First-principles data

Compound, Space group, Case, experiment, Method, Remark, Result
Pd₂Cu₁₃, P-1, "substitutional Pt on the Pd site, 1 in 4", -, r2SCAN+SOC, doubtful: it includes the strain energy of another functional's geometry, substitution energy -0.18 eV
NaCaVO₄, Cmcm, "substitutional W on the vanadium site, 1 in 4", -, LDA+U, -, net spin moment of the cell 1 μB; largest spin moment on one atom 0.365 μB
Mo₅Cr₄, I4/mmm, "neutral Mo vacancy defect (8-fold site), 27-atom cell", -, DFT (LDA), -, density of states within about 0.4 eV of the Fermi level 0.865 states/eV per atom
In₂Se₅, Cc, -, -, rev-vdW-DF2, -, energy of formation -0.33 eV/atom
orthorhombic perovskite YGaO₃, -, -, -, DFT (r2SCAN), -, hole mass (harmonic mean over directions) 1.214 m_e
α-TeO2, P41212, "(101) surface, 4.1 Å film", "TeO2 (P41212): optical gap = 3.69 eV (from a Tauc plot for an indirect gap, at room temperature, by diffuse reflectance, on a powder)", hybrid DFT (HSE06), -, theoretical band gap 3.20 eV
ordered In₀.₂₅Ga₀.₇₅Te₀.₇₅Se₀.₂₅, P3m1, "substitutional Bi on the Se site, 1 in 4", -, PBEsol+D3, doubtful: it includes the strain energy of another functional's geometry, substitution energy 1.71 eV
M'-LuTaO4, P2/c, "Mo substituting for Lu, 1 in 4", -, hybrid DFT (HSE06), doubtful, theoretical widest gap near the Fermi level 3.093 eV
Mg₂Ga₂S₂Se₃, P-3m1, "2D sheet, 1 layer", -, r2SCAN+D3(BJ), -, ionization energy 5.13 eV
Na2LiBa3SbBi2, Amm2, -, -, BEEF-vdW, -, hole mass (harmonic mean over directions) 0.201 m_e; energy of mixing from Na3Ba3SbBi2 and Li3Ba3SbBi2 in the P-62m structure -0.494 meV/atom
FeCo₄Ge, -, "film with its surfaces parallel to the (100) planes, about 15 Å thick (on the ordered crystal's own axes), with Pt for the outermost Co", -, hybrid DFT (HSE06), -, density of states within about 0.2 eV of the Fermi level 0.269 states/eV per atom; spin polarisation near the Fermi level -21.57 %; largest spin moment on one atom 3.338 μB
TaNiGe, P-62m, "neutral Ni antisite on the Ta site, 27-atom cell, from the pure elements", -, DFT-PBEsol, -, defect formation energy 0.42 eV
CrNbCN, R3m, "Mo substituting for Nb, 1 in 7", -, hybrid DFT (HSE06), doubtful, net spin moment of the cell 13.14 μB; largest spin moment on one atom 2.674 μB
Cs₅AuAs₂, R-3m, "substitutional Cd on the Au site, 1 in 4", -, hybrid DFT (HSE06), -, theoretical widest gap near the Fermi level 1.078 eV; theoretical gap between filled and empty levels 0.000 eV
Sc₃AlO₆, Cmc2₁, "substitutional Cl on the O site (site 2 of 4), 1 in 24", -, AM05, doubtful: it includes the strain energy of another functional's geometry, substitution energy 5.39 eV
thortveitite-type indium disilicate, -, "substitutional Pt on the In site, 1 in 6", -, hybrid DFT (HSE06), -, theoretical widest gap near the Fermi level 2.776 eV; theoretical gap between filled and empty levels 2.776 eV; net spin moment of the cell 1 μB; largest spin moment on one atom 0.617 μB
Rb₂PoBr₆, I4/m, -, -, DD-PBE0, -, theoretical widest gap near the Fermi level 4.666 eV; theoretical gap between filled and empty levels 4.666 eV
UCuGa, P6₃/mmc, "(10-10)-oriented surface, 11.9 Å film", -, DFT (LDA), -, net moment 0.70 μB/atom
AgCu₂Al, Pmmn, -, -, DFT-PBEsol, -, bulk modulus 138 GPa
NiAlGe, F-43m, "(110) surface, 7.9 Å film", -, SG4, -, work function 4.69 eV
MnRu₂As, Fm-3m, "(110)-oriented surface, 8.4 Å film", -, DFT (LDA), -, net moment 0.80 μB/atom
Ti₆BSb₂, P-62m, "substitutional Mo on the Ti site (14-fold site), 1 in 18", -, MS1, -, density of states within about 0.4 eV of the Fermi level 0.747 states/eV per atom
Ba₂BiNbO₆, C2/c, -, "Ba2BiNbO6 (double perovskite, R-3): band gap = 2.8 eV (film, 300 K, UV-vis-NIR absorption)", hybrid DFT (HSE06), -, theoretical widest gap near the Fermi level 3.294 eV; theoretical gap between filled and empty levels 3.294 eV
chalcopyrite zinc tin arsenide, I-42d, "substitutional Mn on the Zn site, 1 in 8", -, DFT (r2SCAN), -, net spin moment of the cell 5 μB; largest spin moment on one atom 4.287 μB